{"compound": "Sc3Fe7B2", "space_group": "P63/mmc", "system": "u: 6.6, double counting: fixed, bands: pbesol, kelvin: 600", "method": "PBEsol+DMFT at 600 K with U = 6.6 eV and a fixed double counting, paramagnetic", "DMFT gap in the paramagnetic phase [eV]": 0.0, "effective mass enhancement from dynamical mean-field theory": 2.31, "DMFT Sommerfeld coefficient per mole of formula units [mJ/(mol K²)]": 136.2, "maximum single-axis long-lived local moment of the paramagnetic phase from DMFT [Bohr magnetons]": 1.01, "maximum DMFT instantaneous local moment √⟨m_z²⟩ [Bohr magnetons]": 2.08}
{"compound": "AgO", "space_group": "P21/c", "method": "r2SCAN", "G-modulus [GPa]": 20, "Young's modulus E [GPa]": 55}
{"compound": "chalcopyrite copper aluminum selenide", "space_group": "I-42d", "method": "AFQMC on the volume (with the RPA's size correction)", "V0 (AFQMC) [Å³/atom]": 21.66, "auxiliary-field quantum Monte Carlo correction to the volume [%]": 1.4, "auxiliary-field QMC bulk modulus B [GPa]": 72, "experiment": "volume = 21.54 Å³/atom (diffraction), bulk modulus = 84 GPa (chalcopyrite)"}
{"compound": "K4CdP2", "space_group": "R-3m", "method": "r2SCAN", "magnetic moment per atom [μ_B/atom]": 0.00}
{"compound": "Ca3Al3N5", "space_group": "P-1", "method": "AFQMC on the volume (with the RPA's size correction)", "auxiliary-field QMC bulk modulus B [GPa]": 118.3, "V0 (AFQMC) [Å³/atom]": 13.33, "auxiliary-field quantum Monte Carlo correction to the volume [%]": 1.0}
{"compound": "Sr2Mn2O5", "space_group": "Pbam", "method": "HSE06", "calculated smallest direct band-gap energy Eg,dir [eV]": 3.14}
{"compound": "BaSnS2", "space_group": "P21/c", "method": "HSE06", "calculated energy gap [eV]": 2.38, "experiment": "band gap = 2.4 eV (monoclinic)"}
{"compound": "Ba3Ir2O7", "space_group": "I4/mmm", "method": "r2SCAN", "calculated energy gap [eV]": 0.00}
{"compound": "Cu5FeO8", "space_group": "F-43m", "method": "r2SCAN+U", "volume [Å³/atom]": 10.1}
{"compound": "calcium ferrite-type CaAl2O4", "space_group": "Pnma", "method": "r2SCAN", "calculated energy gap [eV]": 5.47}
{"compound": "potassium tetrahydroaluminate(001) slab", "space_group": "P4/mmm", "method": "r2SCAN", "E_surf [J/m2]": 0.20}
{"compound": "Fe(C4H8O2)Cl2·2H2O", "space_group": "P21/c", "method": "r2SCAN+rVV10", "G-modulus [GPa]": 10, "Young's modulus E [GPa]": 26}
{"compound": "NdFeRu(013) slab", "space_group": "Imma", "method": "r2SCAN", "E_vac − EF [eV]": 3.24}
{"compound": "τ-MnAl", "space_group": "P4/mmm", "method": "PBEsol+DMFT at 600 K with a fixed double counting, paramagnetic", "DMFT gap in the paramagnetic phase [eV]": 0.0, "DMFT instantaneous local magnetic moment [Bohr magnetons]": 2.992, "long-time local moment from DMFT [Bohr magnetons]": 2.60}
{"compound": "SrCaFe4O7", "space_group": "Cc", "method": "r2SCAN+U", "magnetic moment per atom [μ_B/atom]": 0.00}
{"compound": "Li2MnV3O8", "space_group": "R3", "method": "HSE06", "modulus of elasticity (HSE06) [GPa]": 139, "G-modulus [GPa]": 52.7, "Heyd–Scuseria–Ernzerhof (HSE06) bulk modulus B [GPa]": 125}